Simulation summary

formula  symmetry  case  method  IP [eV]  expt.
GaAlPSb  R3m  (11-20) surface plane, 6.2 Å thick  PBE  4.86  -
Ga4AlN5  I-4  (100) surface, 3.5 Å film  HSE06@PBE  5.63  -
ordered AlAs0.5Sb0.5  R3m  (11-20) surface plane, 4.2 Å thick  HSE06@PBE  5.74  -
zinc-blende ZnS  F-43m  (110) surface plane, 7.6 Å thick  PBEsol  6.06  ionisation energy 7.5 eV ((110) face, photoemission)
vacancy-ordered double perovskite Cs2SnBr6  Fm-3m  (111) surface plane, 18.7 Å thick  PBE+D3  6.20  -
P  -  ultrathin sheet  r2SCAN+rVV10  6.42  -
ordered Ga0.5Al0.5N  -  thin film exposing the (11-20) face, ~8 Å thick, outermost Ga replaced by B  PBE  5.28  -
Al2GeSiO7  Cm  (010) surface plane, 3.9 Å thick  PBE  5.63  -
akimotoite (MgSiO3)  R-3  (11-20) surface plane, 4.8 Å thick  PBE  6.64  -
ordered InSe0.5S0.5  Pm  ultrathin sheet, 1L nanosheet  r2SCAN+D3(BJ)  6.41  -
cubic CdS  F-43m  (110) surface plane, 6.2 Å thick  PBEsol  5.87  CdS (phase not stated): ionisation energy 6.7 eV (single crystal, (110) face, 1x1 surface)
CdI2-type HfSe2  -  ultrathin sheet, number of layers: 5  PBE0@PBE  6.25  -